Simulation summary

tetragonal C1 Ni1 Rh2 Zn1 [P4/mmm, #123]; MS1; volume 12 Å³ per atom
trigonal Al4 In2 N3 Sb3 [P3m1, #156]; PBEsol; volume 20 Å³ per atom
Mg2PbHg3Se3Te3 [Cm]; HSE06; volume 33 Å³ per atom
tetragonal N2 Sc1 Y1 [P4/nmm, #129]; LDA; volume 12 Å³ per atom
Ruddlesden-Popper Ba2ZrO4 [I4/mmm], at 3 GPa; PET-MAD-S 1.6 (machine-learned potential); volume 16 Å³ per atom [experimental value: Ba2ZrO4 (I4/mmm) at ambient pressure: volume = 17.16 Å³/atom (diffraction)]
trigonal In3 Rh2 [P-3m1, #164], 16 GPa; PBEsol; volume 17 Å³ per atom
Zn8SeTe7 [P-4m2]; r2SCAN; volume 28 Å³ per atom
orthorhombic Bi1 P1 Zn1 [I212121, #24]; HSE06; volume 24 Å³ per atom
tetragonal Mg3 Si2 [P4/mbm, #127]; BEEF-vdW; volume 19 Å³ per atom
rhombohedral Ga1 Pd2 Sr1 [R-3m, #166]; r2SCAN+SOC; volume 22 Å³ per atom
monoclinic Pb3 Sn1 Te4 [C2/m, #12]; AM05; volume 33 Å³ per atom
tetragonal ScNbO4 (scandium orthoniobate) [I41/a, #88]; HSE06; volume 11 Å³ per atom
monoclinic Nb1 Si2 Ti1 [C2/m, #12]; MS-B86bl; volume 15 Å³ per atom
tetragonal Cd1 P2 Pb1 [I-42d, #122]; PET-OMat-S (machine-learned potential); volume 28 Å³ per atom
cubic Fe1 Ir7 [Fm-3m, #225]; BEEF-vdW (remark: not the ground state); volume 14 Å³ per atom
rhombohedral Au1 B1 Ca2 [R3m, #160]; rSCAN; volume 26 Å³ per atom
γ-Nb4N3 [I4/mmm]; HISS; volume 12 Å³ per atom
tetragonal Cu2 La2 N1 Sb2 [I4/mmm, #139]; mBEEF; volume 22 Å³ per atom
rhombohedral Pd1 Y1 Zn4 [R3m, #160]; PBEsol; volume 16 Å³ per atom
Pb5S3Te2 [C2/m]; r2SCAN; volume 30 Å³ per atom
hexagonal Ru5 Ta1 [P-62m, #189]; PET-OMAD-S (machine-learned potential); volume 14 Å³ per atom
cubic Al2 Mg6 N1 [Fm-3m, #225]; r2SCAN; volume 18 Å³ per atom
tetragonal As1 Bi1 Cs2 Sr2 [P4mm, #99]; PBEsol; volume 44 Å³ per atom
tetragonal Al2 Be1 N4 Si1 [I-42m, #121]; r2SCAN; volume 9 Å³ per atom